DFT results

With PET-OMAD-S (machine-learned potential), we obtain for the V-Ru compound V3Ru (#225) an atomic volume of 12.9 Å^3/atom. Calculations on lanthanum carbide (LaC8) (#191) with optPBE-vdW yield an atomic volume of 11.5 Å^3/atom. Calculations on BeZnCuGaS4 (I-4) with HSE06 yield an atomic volume of 17.9 Å^3/atom. Calculations on Zr8N8Te3Se (Imm2) with r2SCAN yield an atomic volume of 16.4 Å^3/atom. With PBEsol, we obtain for ordered Cd0.8Mg0.2S0.2Te0.8 (#1) an atomic volume of 31.9 Å^3/atom. With PBEsol, we obtain for the Mg-Cd compound MgCd2 (#69) an atomic volume of 20.7 Å^3/atom. Calculations on magnesium niobium nitride (Mg2NbN3) (#15) with optB88-vdW yield an atomic volume of 12.6 Å^3/atom. With r2SCAN+D3(BJ), we obtain for aluminum gallium lead bromide (AlGaPbBr6) (#146) an atomic volume of 33.5 Å^3/atom. Calculations on the Sc-Zr-Zn compound ScZrZn3 (#63) with PBEsol yield an atomic volume of 17.3 Å^3/atom. With HSE06, we obtain for the Ag-Au-Cu compound Ag4Au2Cu (#71) an atomic volume of 16.9 Å^3/atom. Calculations on TiNi3Zn2 (P-3m1) with r2SCAN yield an atomic volume of 12.1 Å^3/atom. Calculations on lanthanum tin oxide (LaSnO) (#129) with rev-vdW-DF2 yield an atomic volume of 23.2 Å^3/atom. With PBEsol, we obtain for lanthanum cobalt nickel nitride (La2CoNiN) (#123) an atomic volume of 18.4 Å^3/atom. With SevenNet-0 (machine-learned potential), we obtain for the Y-Sc-Al compound YSc3Al4 (#229) an atomic volume of 20.4 Å^3/atom. With r2SCAN, we obtain for titanium rhodium nickel boride (Ti2Rh4Ni2B) (#139) an atomic volume of 12.6 Å^3/atom. Calculations on BaSrUCoO6 (#216) with r2SCAN yield an atomic volume of 14.1 Å^3/atom. With r2SCAN, we obtain for Sn4SbP2 (R-3m) an atomic volume of 25.3 Å^3/atom. Calculations on TaVCo (P4/nbm) with HSE12 yield an atomic volume of 13.8 Å^3/atom. Calculations on LaTeO4F (#12) with r2SCAN yield an atomic volume of 18.6 Å^3/atom. Calculations on Ga3Al2P3Sb2 (R3m) with PBEsol yield an atomic volume of 23.5 Å^3/atom. With r2SCAN, we obtain for the Ag-Au-Al compound AgAu3Al2 (#38) an atomic volume of 16.5 Å^3/atom. Calculations on strontium silver germanide (Sr2AgGe2) (#12) with MACE-MPA-0 (machine-learned potential) yield an atomic volume of 27.3 Å^3/atom. With r2SCAN, we obtain for the Zr-Ag compound ZrAg4 (#87) an atomic volume of 18.0 Å^3/atom. Calculations on InGa2AsSb2 (Imm2) with r2SCAN yield an atomic volume of 28.6 Å^3/atom. With r2SCAN+rVV10, we obtain for the Ba-La-Rh compound Ba2LaRh (#129) an atomic volume of 42.3 Å^3/atom. With rev-vdW-DF2, we obtain for Hf3Te2Se4 (Pm) an atomic volume of 27.0 Å^3/atom. Calculations on Ge2Si7C (#8) with GFN1-xTB (tight binding) yield an atomic volume of 20.5 Å^3/atom. Calculations on CuAlSTe (#9) with SevenNet-l3i5 (machine-learned potential) yield an atomic volume of 23.0 Å^3/atom. With r2SCAN, we obtain for delafossite AgInO2 (#166) an atomic volume of 14.8 Å^3/atom. In the lab, it shows a volume of 14.63 Å³/atom (diffraction). Calculations on barium magnesium zinc antimonide (Ba3Mg5ZnSb6) (#157) with PBEsol yield an atomic volume of 31.0 Å^3/atom. Calculations on HfInSe2 (R3m) with SevenNet-l3i5 (machine-learned potential) yield an atomic volume of 25.2 Å^3/atom. Calculations on strontium tin sulfide (Sr4SnS5) (#87) with r2SCAN yield an atomic volume of 27.1 Å^3/atom.